Calculated properties

Task: estimate the PBE+D3(BJ) result for gamma-gallium(II) selenide.
Answer: a-axis lattice constant 3.780 Å and lattice parameter c 23.82 Å
In experiments on GaSe (R3m), a = 3.755, c = 23.91 Å (γ (3R)).

Task: estimate the PBEsol result for a Sb-on-Sn substitution (Sb_Sn) in stannite copper zinc tin sulfide (substituted fraction x = 1/4).
Answer: a-axis lattice constant 5.398 Å, lattice parameter c 10.78 Å, mean dopant-site bond length (CN = 4) 2.537 Å and ΔV_atom/V_atom 0.656 %

Task: estimate the PBEsol result for monoclinic indium germanate.
Answer: a-axis lattice constant 6.654 Å, unit-cell edge length b 8.868 Å, lattice parameter c 4.960 Å, density 5.649 g/cm3, avg. NN distance rNN 1.823 Å and cell angle beta (conventional cell) 102.1 deg
Measurements on it find a = 6.647, b = 8.773, c = 4.918 Å (300 K, X-ray diffraction, on the paper's own axes).

Q: What does r2SCAN give for an Al-on-Si substitution (Al_Si) in ordered PdNiSi0.5Ge1.5 (space group Pm, monoclinic) (substituted fraction x = 1/4)?
A: The a-axis lattice constant is 5.520 Å, the unit-cell edge length b is 3.464 Å, the lattice parameter c is 6.050 Å, the mean dopant-site bond length (CN = 8) is 2.581 Å and the ΔV_atom/V_atom is 0.250 %.

Task: estimate the PBE+D3(BJ) result for substitutional I (I_Se) in Se (selenium) (space group P3121, trigonal) (substituted fraction x = 1/27).
Answer: a-axis lattice constant 4.062 Å, lattice parameter c 5.239 Å, mean dopant-site bond length (CN = 2) 2.819 Å and ΔV_atom/V_atom 1.786 %

Q: What does PBEsol give for ordered In0.4Ga0.4Al0.2As (space group Cm, monoclinic)?
A: The a-axis lattice constant is 7.147 Å, the unit-cell edge length b is 4.130 Å and the lattice parameter c is 17.08 Å.

Q: What does PBEsol give for a Zn-on-As substitution (Zn_As) in RhNiAs (space group P4/nmm, tetragonal) (Zn doping level: 25%)?
A: The a-axis lattice constant is 3.530 Å, the lattice parameter c is 6.177 Å, the mean dopant-site bond length (CN = 9) is 2.485 Å and the ΔV_atom/V_atom is -0.523 %.

Task: estimate the PBE result for B3 magnesium telluride.
Answer: a-axis lattice constant 6.507 Å, density 3.662 g/cm3, avg. NN distance rNN 2.818 Å and average distance from Te to its 4 nearest neighbors 2.818 Å
In experiments on it, a = 6.42 Å (zincblende). In experiments on MgTe (wurtzite, P63mc), the density is 3.85 g/cm³.

Q: What does PBE give for ordered Sn0.5Ge0.5 (space group Fmmm, orthorhombic) ((001) biaxial strain, ε∥ = +3%)?
A: The a-axis lattice constant is 5.647 Å, the unit-cell edge length b is 6.284 Å and the lattice parameter c is 11.22 Å.

Q: What does PBE give for Hg substituting for Ga (site 1 of 2) in GaAlBAs3 (space group P3m1) (1 in 6)?
A: The a-axis lattice constant is 3.825 Å, the lattice parameter c is 19.45 Å, the mean dopant-site bond length (CN = 4) is 2.572 Å and the ΔV_atom/V_atom is 0.849 %.

Q: What does PBEsol give for Ti3CN2 (space group P-3m1, trigonal)?
A: The a-axis lattice constant is 2.996 Å, the lattice parameter c is 7.335 Å, the density is 5.347 g/cm3, the avg. NN distance rNN is 2.109 Å and the smallest interatomic separation is 2.103 Å.

Task: estimate the rev-vdW-DF2 result for VCrO2Cl2 (space group Pmm2, orthorhombic).
Answer: a-axis lattice constant 3.255 Å, unit-cell edge length b 3.810 Å, lattice parameter c 7.725 Å, density 3.567 g/cm3, avg. NN distance rNN 2.088 Å and mean interlayer spacing ⟨d⟩ 7.725 Å

Q: What does PBEsol give for W2MoN3 (space group P-6m2) (under +2% of biaxial strain in the (0001) plane)?
A: The a-axis lattice constant is 2.901 Å and the lattice parameter c is 8.471 Å.

Task: estimate the PBE result for AgAlSSe (space group Cc, monoclinic).
Answer: a-axis lattice constant 8.317 Å, unit-cell edge length b 8.329 Å, lattice parameter c 6.752 Å, density 4.371 g/cm3, avg. NN distance rNN 2.385 Å and cell angle beta (conventional cell) 127.0 deg

Q: What does r2SCAN give for O substituting for N (next to 6 Ti) in Zr2Ti3N5 (space group R-3m) (20% O)?
A: The a-axis lattice constant is 3.112 Å, the lattice parameter c is 37.97 Å, the mean dopant-site bond length (CN = 6) is 2.233 Å and the ΔV_atom/V_atom is 0.914 %.

Q: What does PBE+D3(BJ) give for an As-on-S substitution (As_S) (next to 1 Hf and 2 Zr) in ordered Hf0.5Zr0.5S2 (space group P2/m, monoclinic) (biaxial ε∥ = +2% in (100) (parent hex. {0001}), 1/16 substitution)?
A: The a-axis lattice constant is 5.622 Å, the unit-cell edge length b is 3.694 Å, the lattice parameter c is 6.395 Å, the mean dopant-site bond length (CN = 3) is 2.689 Å and the ΔV_atom/V_atom is -1.325 %.